| Crystal | Space group | Method | Volume per atom [Å³ per atom] | experiment |
|---|---|---|---|---|
| zinc-blende AlAs | F-43m | revPBE+D3(BJ) | 22 | volume 22.67 Å³/atom (diffraction) |